Computed values

T′-CuNd₂O₄
functional: r2SCAN+rVV10
remark: 4f moments left out
spin moment per Cu atom: 0.48 μB
measured: ordered moment = 0.46 μB (for Cu, 80 K, neutron powder diffraction)